Computed values

DFT-r2SCAN run on SeV (P63/mmc, No. 194), -1.6% isotropic strain within the (0001) plane (remark: not the ground state) finished: length of lattice vector a = 3.728 angstrom, unit-cell edge length c = 6.278 angstrom, theoretical density = 5.708 g/cm^3, mean distance to the closest neighbouring atom = 2.664 angstrom, minimum distance from V to its nearest neighbors = 2.664 angstrom, maximum first-shell bond length around vanadium = 3.139 angstrom [lab value: unstrained SeV (B8_1, P63/mmc): a = 3.66, c = 5.988 Å]
DFT-HSE06 run on ordered In0.25Ga0.25Al0.5P0.5Sb0.5 (P2, No. 3), +1.2% isotropic strain within the (001) plane finished: length of lattice vector a = 5.960 angstrom, unit-cell parameter b = 6.006 angstrom, unit-cell edge length c = 5.843 angstrom, theoretical density = 4.319 g/cm^3, mean distance to the closest neighbouring atom = 2.508 angstrom, minimum distance from In to its nearest neighbors = 2.589 angstrom
DFT-r2SCAN run on In2AlGaS4 (I-42m) finished: length of lattice vector a = 7.900 angstrom, unit-cell edge length c = 5.868 angstrom, theoretical density = 4.122 g/cm^3, mean distance to the closest neighbouring atom = 2.430 angstrom
DFT-r2SCAN run on HgNa2Se2 (I4/mmm, No. 139), +1.6% isotropic strain within the (001) plane finished: length of lattice vector a = 4.311 angstrom, unit-cell edge length c = 16.32 angstrom, theoretical density = 4.428 g/cm^3, mean distance to the closest neighbouring atom = 2.669 angstrom, minimum distance from Na to its nearest neighbors = 3.026 angstrom, maximum first-shell bond length around sodium = 3.061 angstrom
DFT-r2SCAN run on AlAs2Ga2P (P3m1, No. 156) finished: length of lattice vector a = 3.959 angstrom, unit-cell edge length c = 9.698 angstrom, theoretical density = 4.379 g/cm^3, mean distance to the closest neighbouring atom = 2.409 angstrom, minimum distance from Ga to its nearest neighbors = 2.372 angstrom, maximum first-shell bond length around gallium = 2.446 angstrom
DFT-HSE06 run on MgP4 (P21/c, No. 14) finished: length of lattice vector a = 5.168 angstrom, unit-cell parameter b = 5.089 angstrom, unit-cell edge length c = 7.538 angstrom, theoretical density = 2.510 g/cm^3, mean distance to the closest neighbouring atom = 2.266 angstrom, conventional unit cell angle β = 98.48 degrees [lab value: a = 5.144, b = 5.085, c = 7.526 Å (on the paper's own axes), density = 2.56 g/cm³ (CdP4 type, powder, directly measured density)]
DFT-r2SCAN run on chalcopyrite As2CdSn finished: length of lattice vector a = 6.144 angstrom, unit-cell edge length c = 12.03 angstrom, theoretical density = 5.574 g/cm^3, mean distance to the closest neighbouring atom = 2.634 angstrom, minimum distance from As to its nearest neighbors = 2.626 angstrom, maximum first-shell bond length around arsenic = 2.658 angstrom [lab value: a = 6.084, c = 11.916 Å (chalcopyrite), density = 5.72 g/cm³ (chalcopyrite)]
DFT-r2SCAN run on AlLaZn (P4/nmm, No. 129) finished: length of lattice vector a = 4.361 angstrom, unit-cell edge length c = 7.406 angstrom, theoretical density = 5.454 g/cm^3, mean distance to the closest neighbouring atom = 2.850 angstrom
DFT-r2SCAN run on BiGaO2S (P4mm, No. 99) finished: length of lattice vector a = 3.780 angstrom, unit-cell edge length c = 5.647 angstrom, theoretical density = 7.053 g/cm^3, mean distance to the closest neighbouring atom = 2.119 angstrom
DFT-r2SCAN run on Zn4S3Se (P-4m2), at 8 GPa finished: length of lattice vector a = 3.750 angstrom, unit-cell edge length c = 10.59 angstrom, theoretical density = 4.870 g/cm^3, mean distance to the closest neighbouring atom = 2.284 angstrom, minimum distance from S to its nearest neighbors = 2.273 angstrom, maximum first-shell bond length around sulfur = 2.275 angstrom
DFT-r2SCAN run on Co2NbSi2 (Fmmm, No. 69) finished: length of lattice vector a = 5.092 angstrom, unit-cell parameter b = 5.094 angstrom, unit-cell edge length c = 9.691 angstrom, theoretical density = 7.053 g/cm^3, mean distance to the closest neighbouring atom = 2.320 angstrom, mean separation ⟨d⟩ between niobium and its 16 closest neighbors = 2.908 angstrom
DFT-r2SCAN run on CrO2Sn (P63/mmc, No. 194), -0.75% isotropic strain within the (11-20) plane finished: length of lattice vector a = 3.046 angstrom, unit-cell edge length c = 12.99 angstrom, theoretical density = 6.408 g/cm^3, mean distance to the closest neighbouring atom = 2.075 angstrom, minimum distance from Cr to its nearest neighbors = 2.008 angstrom, maximum first-shell bond length around chromium = 2.018 angstrom
DFT-r2SCAN run on Fe2Ni2Al (R-3m) finished: length of lattice vector a = 3.990 angstrom, unit-cell edge length c = 12.64 angstrom, theoretical density = 7.321 g/cm^3, mean distance to the closest neighbouring atom = 2.448 angstrom
DFT-HSE06 run on Br5Rb2STa (I4mm, No. 107) finished: length of lattice vector a = 7.466 angstrom, unit-cell edge length c = 11.02 angstrom, theoretical density = 4.237 g/cm^3, mean distance to the closest neighbouring atom = 2.764 angstrom
r2SCAN+rVV10 run on BS (R3m, No. 160) finished: length of lattice vector a = 3.034 angstrom, unit-cell edge length c = 20.62 angstrom, theoretical density = 2.599 g/cm^3, mean distance to the closest neighbouring atom = 1.834 angstrom, shortest interatomic distance involving B = 1.724 angstrom [lab value: a = 3.052, c = 20.412 Å (rhombohedral, gamma-GaS type, hexagonal setting, powder X-ray diffraction)]
DFT-PBEsol run on HgSe2Zr (R3m, No. 160) finished: length of lattice vector a = 3.691 angstrom, unit-cell edge length c = 26.41 angstrom, theoretical density = 7.190 g/cm^3, mean distance to the closest neighbouring atom = 2.864 angstrom